Computed values

Compound	Space group	Case	lab value	Functional	Remark	Result
rhombohedral Si3NbC2N2	R3m	-	-	HSE06 hybrid DFT	doubtful: it includes the strain energy of another functional's geometry	E_form -0.06 eV/atom
tetragonal Mg2Sc2Nb	I4/mmm	-	-	revTPSS	doubtful: it includes the strain energy of another functional's geometry	E_form 0.04 eV/atom
LiLa2FeO6	R-3	-3% biaxial strain in the (11-20) plane, other dimensions held	-	HSEsol	not the ground state	magnetization M 0.30 μB/atom
cubic Ir7Co	Fm-3m	-	-	HSE06 hybrid DFT	-	compression modulus 351 GPa
rhombohedral ZnGa2SnO6	R3	-	-	TASK	-	strong optical absorption onset E_onset at 10 μm⁻¹ 5.090 eV; reflectance at 589 nm 9.267 %; optical constant n at 589 nm 1.875; optical constant k at λ = 589 nm 0.000; optical constant n at 193 nm 2.112; optical constant k at λ = 193 nm 0.318
tetragonal MnRu2As	P4/mmm	spins 120° spiral	-	r2SCAN meta-GGA	-	magnetization M 0.00 μB/atom
trigonal Cd3Be5S4Se4	P3m1	at 4 GPa	-	DFT (PBEsol)	-	atomic volume 18.2 Å³ per atom
monoclinic ordered CaSi0.25Ge0.75	Cm	on the lattice of Sr4SiGe3	-	SevenNet-l3i5 (machine-learned potential)	-	compression modulus 18 GPa
KYS2	P63/mmc	-	-	r2SCAN meta-GGA	-	hole effective mass (harmonic mean over directions) 0.724 m₀; Voigt–Reuss–Hill shear modulus 29.86 GPa; VRH-averaged elastic modulus E 73.89 GPa; second-order elastic constant C11 95.48 GPa; second-order elastic constant C12 29.26 GPa
rhombohedral ordered In0.5Al0.5Sb	R3m	-	-	rev-vdW-DF2	without LO-TO splitting	highest optical phonon frequency at Γ 297 1/cm
orthorhombic K7CuO4	Imm2	-	-	r2SCAN meta-GGA	-	DOS near E_F (about ±0.4 eV) 0.387 states/eV per atom
tetragonal TaGeNi12Ga2	I4/mmm	-1.5% biaxial strain in the (001) plane	-	DFT (PBEsol)	-	DOS near E_F (about ±0.4 eV) 0.772 states/eV per atom; strain energy E_s 3.889 meV per atom; average in-plane stress (tensile positive) -3.819 GPa
orthorhombic Ga4PAsSb2	Amm2	-	-	r2SCAN meta-GGA	-	E_form -0.30 eV/atom
hexagonal cadmium telluride	P63/mmc	at 4 GPa	-	r2SCAN meta-GGA	doubtful	DOS near E_F (about ±0.2 eV) 0.233 states/eV per atom
trigonal Cd2Pb3SnS6	P3m1	-	-	PET-OMAD-S (machine-learned potential)	-	compression modulus 61 GPa
orthorhombic RuPd3Ir2Si3	Imm2	-	-	DFT (PBEsol)	-	atomic volume 13.9 Å³ per atom
Rb2VBr5	I4mm	-	-	DFT-LDA	-	magnetization M 0.25 μB/atom
monoclinic Li2SnGeS4	Cm	-	-	SCAN+rVV10	-	hole effective mass (harmonic mean over directions) 0.790 m₀
Sb2OS2	C2/m	-	-	OFR2	-	calculated VBM–CBM gap 1.31 eV
Ti2Nb2Ge3	R-3m	-	-	MACE-MPA-0 (machine-learned potential)	doubtful: it relaxed to a cell whose proportions differ from the given one's by over 8%	atomic volume 17.8 Å³ per atom
rhombohedral ErAlB2O6	R-3	-	-	HSE06 hybrid DFT	doubtful	hole effective mass (harmonic mean over directions) 2.139 m₀
tetragonal Ca2FeO3Cl	P4/nmm	-	-	rev-vdW-DF2	-	E_form -2.45 eV/atom
orthorhombic LaScAl2O6	Imm2	-1.6% biaxial strain in the (001) plane	-	r2SCAN meta-GGA	-	hole effective mass (harmonic mean over directions) 1.056 m₀; strain energy E_s 7.163 meV per atom; average in-plane stress (tensile positive) -6.838 GPa
WHfO4	P4/nbm	-	-	DFT (PBEsol)	-	E_form -2.51 eV/atom
rhombohedral Fe4CoAl2	R-3m	at 4 GPa	-	DFT-LDA	-	DOS near E_F (about ±0.2 eV) 0.787 states/eV per atom; DOS spin polarization near E_F 46.74 %; maximum spin magnetic moment on a single atom 1.972 μ_B
tetragonal AuCu8	I4/mmm	-	-	r2SCAN meta-GGA	-	E_form -0.01 eV/atom
tetragonal TaCo2Ni	I-4m2	-	-	HSE06 hybrid DFT	-	DOS near E_F (about ±0.2 eV) 0.328 states/eV per atom; DOS spin polarization near E_F -15.72 %; maximum spin magnetic moment on a single atom 2.002 μ_B
C12H6N2O2S	P21/c	at 6 GPa	-	HSE06+D3	-	calculated VBM–CBM gap 2.44 eV
monoclinic WSe3O12	C2	-	-	DFT (PBEsol)	-	atomic volume 9.8 Å³ per atom
orthorhombic TaGeW2Si2	Amm2	at 15 GPa	-	HSE06 hybrid DFT	-	DOS near E_F (about ±0.2 eV) 0.427 states/eV per atom
monoclinic AuAgS4	P2/c	+1% biaxial strain in the (001) plane	-	HSE06 hybrid DFT	-	calculated VBM–CBM gap 1.25 eV
rhombohedral Fe6ZrGe4	R-3m	spins parallel	Fe6ZrGe4 (R-3m): a = 5.076, c = 20.086 Å (powder X-ray diffraction)	DFT (PBEsol)	-	a-axis length 4.960 angstrom; c lattice constant 19.73 angstrom; mass per unit volume 8.494 g/cm3; average nearest-neighbor distance ⟨d_NN⟩ 2.448 angstrom